When the (11-20) surface of HfZrTiN3 in P3m1 (9.4 Å film) is calculated with r²SCAN, the DOS near EF (about ±0.2 eV) is 0.378 states/eV per atom. When the (110) surface of B2 MgAu in Pm-3m (4.7 Å film) is calculated with GGA-PBEsol (remark: doubtful: it includes the strain energy of another functional's geometry), the specific surface energy is 0.97 J/m^2. We ran WC on the (1 1 0) face of CaMgGe in F-43m, No. 216 (19.2 Å film) and found that its E_vac − E_VBM is 3.21 eV. When the (0001) surface of C40 TaSi2 in P6422 (10.9 Å film) is calculated with GGA-PBEsol, the DOS near EF (about ±0.2 eV) is 0.715 states/eV per atom. We ran r²SCAN on H-phase Ti2AlN and found that its cell volume per atom is 13.1 Å3/atom. We ran rev-vdW-DF2 on CsSrBrCl2 in P4mm, No. 99 and found that its bulk elastic modulus is 20 GPa. When the (10-10) surface of ZrNiAl in P-62m (17.9 Å film) is calculated with GGA-PBE, the DOS near EF (about ±0.2 eV) is 0.656 states/eV per atom. When the point defect Cd_Na in NaLi7O4 in P-43m, No. 215 (1 in 4) is calculated with GGA-PBEsol, the total magnetic moment per cell is 0.978 Bohr magnetons and the max. atomic spin moment ms is 0.124 Bohr magnetons. We ran HSE06 on the (010) surface of ZrSiN2O in Cc (8.6 Å film) and found that its E_vac − E_VBM is 6.75 eV. When chalcopyrite Ga2PAs in I-42d, No. 122 is calculated with GGA-PBEsol, the GH is 48.06 GPa, the Young's modulus E in the Hill approximation is 119.3 GPa, the second-order elastic constant C11 is 121.8 GPa, the second-order elastic constant C12 is 54.35 GPa, the second-order elastic constant C13 is 54.59 GPa and the second-order elastic constant C33 is 121.6 GPa. When the (1 0 1) face of Ni2TlS2 in I4/mmm, No. 139 (10.7 Å film) is calculated with r²SCAN, the specific surface energy is 0.43 J/m^2. Experiment gives AlFe (Pm-3m) a volume of 12.32 Å³/atom (diffraction). When AlFe in Pm-3m, No. 221 is calculated with PET-OMat-S (machine-learned potential), the cell volume per atom is 11.9 Å3/atom. When a neutral Cd vacancy (next to 3 S and 1 Te) in Cd3SSeTe in P3m1 (36-atom cell) is calculated with GGA-PBE (remark: doubtful: the moment doesn't fit the electron count, so bands are partly filled on this k-mesh), the total magnetic moment per cell is 0.667 Bohr magnetons and the max. atomic spin moment ms is 0.078 Bohr magnetons. We ran PBE+D3(BJ) on a sheet of YNbSe4 in P2/m (2 layers) and found that its cleavage energy Ecl is 0.53 J/m^2. When the point defect K_Sr in Sr2TiNbO6 in I4/m, No. 87 (1 in 6) is calculated with r²SCAN, the DOS near EF (about ±0.4 eV) is 0.188 states/eV per atom. In the lab, Li2CO3 (monoclinic, C2/c) shows a refractive index of 1.43 (at 589 nm, lower of two listed values). We ran GGA-PBE on Li2CO3 in C2/m, No. 12 and found that its average high-frequency dielectric constant is 2.581 and its n_avg (long-wavelength limit, mean over directions) is 1.607. We ran GGA-PBEsol on Sc4InAl2GaN8 in P2/m and found that its mass density is 5.246 g/cm3, its average nearest-neighbor distance is 2.144 Å, its unit-cell parameter a is 5.380 Å, its cell length b is 3.085 Å, its cell length c is 10.26 Å and its ∠(a, c) of the conventional cell is 99.73 deg. We ran PET-OMat-S (machine-learned potential) on the (0 1 0) face of ZrPtSi2 in Pmc21, No. 26 (20.8 Å film) and found that its specific surface energy is 2.11 J/m^2. When Pb2HfTiO6 in I4/m, No. 87 is calculated with GGA-PBE (remark: doubtful), the effective mass of electrons is 0.92 m₀. We ran MACE-MPA-0 (machine-learned potential) on W3TiSi2C6 in P31m, No. 157 (remark: doubtful: the cell and its end members may not have kept one structure) and found that its energy relative to the composition-weighted average of WSiC2 and WTiC2 in their P3m1 forms is 138.2 meV per atom. We ran LDA on CsTlTiF6 in P3m1, No. 156 and found that its cell volume per atom is 15.8 Å3/atom. We ran AM05 on a freestanding sheet of SiP and found that its calculated largest gap near EF is 1.798 eV and its calculated E_LUMO − E_HOMO is 1.798 eV. When the point defect Ag_Au in fcc Au (1 in 27) is calculated with MACE-MPA-0 (machine-learned potential), the substitution energy E_sub is -0.17 eV. We ran GGA-PBEsol on corundum-type Ti2O3 (remark: doubtful) and found that its DOS near EF (about ±0.4 eV) is 0.471 states/eV per atom.